Calculated properties

Q: What does DFT (r2SCAN) give for orthorhombic InHf₂B₂ (space group Cmmm)?
A: The lattice constant a is 3.114 Å, the lattice constant b is 14.19 Å, the lattice constant c is 3.357 Å, the density is 11.05 g/cm³, the mean distance to the nearest neighbour is 2.272 Å and the shortest distance between two atoms is 1.716 Å.

Task: estimate the DFT (PBEsol) result for Cs2CdSbH (space group P21/m).
Answer: lattice constant a 7.830 Å, lattice constant b 4.739 Å, lattice constant c 10.49 Å, density 4.522 g/cm³, mean distance to the nearest neighbour 2.589 Å and β of the conventional cell 109.0 °

Q: What does hybrid DFT (HSE06) give for orthorhombic AlInO₃ (space group Pnma)?
A: The lattice constant a is 5.229 Å, the lattice constant b is 7.388 Å, the lattice constant c is 5.042 Å, the density is 6.473 g/cm³, the mean distance to the nearest neighbour is 1.954 Å and the shortest distance between two atoms is 1.903 Å.

Q: What does DFT (r2SCAN) give for cubic antiperovskite Ca₃GeO?
A: The lattice constant a is 4.704 Å.
Measurements on it find a = 4.728 Å (diffraction).

Q: What does DFT (r2SCAN) give for Mg substituting for Ag (4-fold site) in Ba2Ag3GaAl4 (space group P-4m2) (16.7% Mg)?
A: The lattice constant a is 4.569 Å, the lattice constant c is 11.38 Å, the mean distance from the doped site to its 4 nearest neighbours is 2.831 Å and the change in volume per atom is 1.270 %.

Q: What does hybrid DFT (HSE06) give for triclinic ZnCu₂GeS₂TeSe (space group P1)?
A: The lattice constant a is 5.567 Å, the lattice constant b is 5.554 Å, the lattice constant c is 6.808 Å, the density is 5.143 g/cm³, the mean distance to the nearest neighbour is 2.345 Å and the mean distance from Te to its 4 nearest neighbours is 2.589 Å.

Task: estimate the r2SCAN+rVV10 result for trigonal MoW₃S₄Se₂Te₂ (space group P3m1).
Answer: lattice constant a 3.286 Å and lattice constant c 26.18 Å

Q: What does r2SCAN+D3(BJ) give for Br substituting for Se (next to 3 Sn) in monoclinic Sn₃TaS₄Se₄ (space group P2/m) (1 in 8)?
A: The lattice constant a is 6.584 Å, the lattice constant b is 3.692 Å, the lattice constant c is 12.07 Å, the mean distance from the doped site to its 3 nearest neighbours is 2.867 Å and the change in volume per atom is 0.949 %.

Q: What does DFT (PBEsol) give for a (11-20) film of Cs3Rb3Bi2 (about 10 Å thick)?
A: The lattice constant a is 11.15 Å, the lattice constant b is 11.72 Å, the mean distance to the nearest neighbour is 3.725 Å and the height between the outermost atoms is 7.327 Å.

Q: What does r2SCAN+D3(BJ) give for triclinic GaIn₃Se₄ (space group P1)?
A: The lattice constant a is 3.948 Å, the lattice constant b is 6.855 Å and the lattice constant c is 17.22 Å.

Task: estimate the hybrid DFT (HSE06) result for Ba substituting for Ca in fluorite calcium fluoride (25% Ba).
Answer: lattice constant a 5.669 Å, mean distance from the doped site to its 8 nearest neighbours 2.576 Å and change in volume per atom 11.44 %

Task: estimate the DFT (r2SCAN) result for Cd substituting for Ga (4-fold site) in orthorhombic Ga₃Pd₄La₂Si (space group C222) (1 in 9).
Answer: lattice constant a 6.142 Å, lattice constant b 6.396 Å, lattice constant c 9.937 Å, mean distance from the doped site to its 4 nearest neighbours 2.649 Å and change in volume per atom 1.090 %

Q: What does DFT (r2SCAN) give for In substituting for Ni in B2 MnNi (space group Pm-3m) (1 in 16)?
A: The lattice constant a is 2.949 Å, the mean distance from the doped site to its 8 nearest neighbours is 2.656 Å and the change in volume per atom is 3.026 %.

Q: What does DFT (r2SCAN) give for S substituting for Te (site 2 of 2) in hexagonal Cd₃SeTe₂ (space group P6₃mc) (1 in 12)?
A: The lattice constant a is 4.510 Å, the lattice constant c is 22.12 Å, the mean distance from the doped site to its 4 nearest neighbours is 2.577 Å and the change in volume per atom is -1.827 %.

Q: What does DFT (r2SCAN) give for tetragonal PdCoSi (space group P4/nmm)?
A: The lattice constant a is 3.546 Å, the lattice constant c is 5.980 Å, the density is 8.545 g/cm³, the mean distance to the nearest neighbour is 2.296 Å and the shortest distance between two atoms is 2.248 Å.

Q: What does r2SCAN+D3(BJ) give for monoclinic LiH₃NI (space group P2₁)?
A: The lattice constant a is 4.515 Å, the lattice constant b is 5.908 Å and the lattice constant c is 7.437 Å.

Task: estimate the DFT (r2SCAN) result for Pd5CuSn2 (space group Pbam).
Answer: lattice constant a 5.603 Å, lattice constant b 11.14 Å and lattice constant c 4.025 Å

Q: What does DFT (r2SCAN) give for La6IrCo (space group R-3)?
A: The lattice constant a is 6.892 Å, the lattice constant c is 19.97 Å, the density is 6.575 g/cm³, the mean distance to the nearest neighbour is 2.793 Å and the shortest distance between two atoms is 2.782 Å.

Q: What does DFT (r2SCAN) give for orthorhombic Cd₅S₃Se₂ (space group Immm)?
A: The lattice constant a is 3.921 Å, the lattice constant b is 5.560 Å, the lattice constant c is 19.64 Å, the density is 6.328 g/cm³, the mean distance to the nearest neighbour is 2.742 Å and the mean distance from Cd to its 6 nearest neighbours is 2.778 Å.

Task: estimate the DFT (r2SCAN) result for As substituting for O (next to 1 Mo) in copper molybdate-III (space group P-1) (1 in 16) (remark: not the ground state).
Answer: lattice constant a 4.827 Å, lattice constant b 5.164 Å, lattice constant c 5.955 Å, mean distance from the doped site to its nearest neighbour 1.763 Å and change in volume per atom 9.453 %

Task: estimate the DFT (r2SCAN) result for Pt5SbSi (space group P4/mmm).
Answer: lattice constant a 3.957 Å, lattice constant c 7.213 Å, density 16.55 g/cm³, mean distance to the nearest neighbour 2.548 Å and mean distance from Sb to its 12 nearest neighbours 2.888 Å

Task: estimate the r2SCAN+D3(BJ) result for HfZrS2Te2 (space group Cm).
Answer: lattice constant a 14.04 Å, lattice constant b 3.825 Å, lattice constant c 6.574 Å, density 6.013 g/cm³, mean distance to the nearest neighbour 2.652 Å and β of the conventional cell 112.8 °

Q: What does DFT (r2SCAN) give for Pd7CuP2 (space group Fmmm)?
A: The lattice constant a is 5.545 Å, the lattice constant b is 5.547 Å and the lattice constant c is 19.21 Å.

Q: What does DFT (r2SCAN) give for Hf substituting for Ca in orthorhombic AgCaGe₂ (space group Pnma) (1 in 8)?
A: The lattice constant a is 6.891 Å, the lattice constant b is 4.345 Å, the lattice constant c is 11.11 Å, the mean distance from the doped site to its 14 nearest neighbours is 3.256 Å and the change in volume per atom is -2.623 %.

Task: estimate the DFT (r2SCAN) result for trigonal BiPtBaO₆ (space group P312).
Answer: lattice constant a 5.446 Å and lattice constant c 5.762 Å

Task: estimate the DFT (r2SCAN) result for Bi substituting for Si in full-Heusler Fe₂ZrSi (1 in 8) (remark: doubtful).
Answer: lattice constant a 5.949 Å, mean distance from the doped site to its 8 nearest neighbours 2.659 Å and change in volume per atom 2.967 %

Task: estimate the DFT (r2SCAN) result for Cd substituting for Ag (site 3 of 4) in orthorhombic GaZn₈Ag₄ (space group Pmm2) (6.25% Cd).
Answer: lattice constant a 2.799 Å, lattice constant b 4.358 Å, lattice constant c 16.92 Å, mean distance from the doped site to its 12 nearest neighbours 2.796 Å and change in volume per atom 0.571 %

Task: estimate the DFT (r2SCAN) result for Bi substituting for Sn (5-fold site) in LaNiAuSn2 (space group Cmme) (1 in 12).
Answer: lattice constant a 6.489 Å, lattice constant b 6.511 Å, lattice constant c 10.49 Å, mean distance from the doped site to its 5 nearest neighbours 2.857 Å and change in volume per atom 0.863 %

Q: What does r2SCAN+D3(BJ) give for trigonal chromium triiodide (space group P-31m)?
A: The lattice constant a is 6.887 Å and the lattice constant c is 6.786 Å.

Task: estimate the r2SCAN+D3(BJ) result for As substituting for S (site 1 of 5) in ZrSn3S5Te3 (space group P3m1) (1 in 15).
Answer: lattice constant a 3.800 Å, lattice constant c 25.33 Å, mean distance from the doped site to its 3 nearest neighbours 2.672 Å and change in volume per atom 0.363 %

Task: estimate the DFT (r2SCAN) result for orthorhombic SnIn₃Ag₁₂ (space group Fmmm).
Answer: lattice constant a 8.344 Å, lattice constant b 8.344 Å and lattice constant c 16.98 Å

Q: What does DFT (r2SCAN) give for Zn substituting for B in rhombohedral SrBa₂B₂O₆ (space group R-3m) (1 in 8)?
A: The lattice constant a is 5.585 Å, the lattice constant c is 18.75 Å, the mean distance from the doped site to its 3 nearest neighbours is 1.796 Å and the change in volume per atom is 2.225 %.